DFT results

Compound & Symmetry & Case & Method & Remark & Highest-frequency Γ mode without LO–TO splitting [cm^-1] & lab value \\
\hline
Pb2SeTe & P4/mmm & - & GFN1-xTB (tight binding) & without LO-TO splitting & 93 & - \\
Co6MoW & P-6m2 & - & PET-OMat-S (machine-learned potential) & without LO-TO splitting & 292 & - \\
wurtzite MgO & P63mc & +1.5% biaxial strain in the (0001) plane & DFT (PBE) & without LO-TO splitting & 512 & unstrained MgO (rocksalt, Fm-3m): highest zone-centre phonon 396 cm⁻¹ (single crystal, 300 K, infrared spectroscopic ellipsometry) \\
Au2ClBr & Amm2 & - & PET-MAD-S 1.6 (machine-learned potential) & without LO-TO splitting & 155 & - \\
CdI2-type titanium ditelluride & - & - & rVV10 & without LO-TO splitting & 249 & - \\
B3PAs2 & Imm2 & +2.4% biaxial strain in the (100) plane, other dimensions held & r2SCAN meta-GGA & without LO-TO splitting & 725 & - \\
θ-tantalum nitride & P-6m2 & -1% equibiaxial strain in (0001) & MACE-MPA-0 (machine-learned potential) & without LO-TO splitting & 467 & - \\
ZnSiO3 (zinc metasilicate) & R32 & - & rigid-ion Morse (force field) & without LO-TO splitting & 920 & - \\
Mg2AsBr & R3m & under 2 GPa pressure & PET-OMat-S (machine-learned potential) & without LO-TO splitting & 334 & - \\
TiLaO2S & P4/mmm & - & SevenNet-0 (machine-learned potential) & without LO-TO splitting & 406 & - \\
In6SbAs2P3 & P31m & -2% equibiaxial strain in (0001) & GFN1-xTB (tight binding) & without LO-TO splitting & 346 & - \\
Ga4MgCdO8 & F-43m & - & MACE-MPA-0 (machine-learned potential) & without LO-TO splitting & 701 & - \\